Computed values

Compound, Space group, System, Method, Remark, Result, experimental value
K5AuBi2, R-3m, "neutral K-on-Au antisite, 32-atom cell, from the pure elements", LDA, doubtful: it includes the strain energy of another functional's geometry, formation energy E_f 0.52 eV, -
CuIn2AsS2, "I-4m2, #119", "Cl_S, site fraction 1/10", PBEsol, -, computed HOMO-LUMO energy gap ΔE_HL 0.000 eV, -
Mg3Zn3B2N6, "I4mm, #107", -, r2SCAN, -, strong optical absorption onset E_onset at 10 μm⁻¹ 3.914 eV; reflectivity at 589 nm 17.28 %; index of refraction at 589 nm 2.421; k at 589 nm 0.062; index of refraction at 193 nm 2.087; k at 193 nm 0.980, -
Ta3S4, "P6_3/m, #176", -, LAK, doubtful: it includes the strain energy of another functional's geometry, formation energy per atom -1.09 eV/atom, -
Sc4CSb2, "I4/mmm, #139", "neutral H_i, supercell size: 35 atoms, reference: pure elements", MACE-MPA-0 (machine-learned potential), -, formation energy E_f 0.36 eV, -
YNiSiN(100) surface, "P4/nmm, #129", film 7.2 angstroms in thickness, r²SCAN+rVV10, -, surface energy 2.06 J m⁻², -
SnPt2Se6, P-31m, "sheet, 2 layers", optB88-vdW, -, cleaving energy 0.35 J m⁻², -
In3PAsSb, "P-4m2, #115", "neutral In_i, supercell size: 24 atoms", r²SCAN+rVV10, -, computed HOMO-LUMO energy gap ΔE_HL 0.000 eV, -
potassium lanthanum sulfide(11-20) surface, "R-3m, #166", film 6.4 angstroms in thickness, HSE12s, -, computed energy band gap 2.73 eV, "KLaS2 (R-3m): band gap 3.82 eV (doped, band edge in photoluminescence excitation)"
In3AlAsSb3, "P3m1, #156", "neutral As_Sb (site 1 of 3), supercell size: 32 atoms", LDA, -, "near-Fermi-level density of states (DOS, window half-width ≈ 0.4 eV) 0.071 states/eV per atom", -
Pt3Ni(100) surface, "I4/mmm, #139", film 3.8 angstroms in thickness, MEAM (force field), -, surface energy 2.14 J m⁻², -
LaNiBi(110) surface, "F-43m, #216", film 11.7 angstroms in thickness, HSE06, -, CBM depth below vacuum 3.09 eV, -
MoRu2, "P3m1, #156", -, MN12-SX, -, "near-Fermi-level density of states (DOS, window half-width ≈ 0.4 eV) 0.681 states/eV per atom", -
MnAg8Cu2, "C2/m, #12", -, LDA, doubtful: it includes the strain energy of another functional's geometry, formation energy per atom 0.16 eV/atom, -
Cs2As3, "Fmmm, #69", -, PET-OMat-S (machine-learned potential), -, formation energy per atom -0.46 eV/atom, -
HfZrS3Te, "P-3m1, #164", "neutral S_Hf, supercell size: 36 atoms, reference: pure elements", MS0, doubtful: it includes the strain energy of another functional's geometry, formation energy E_f 6.92 eV, -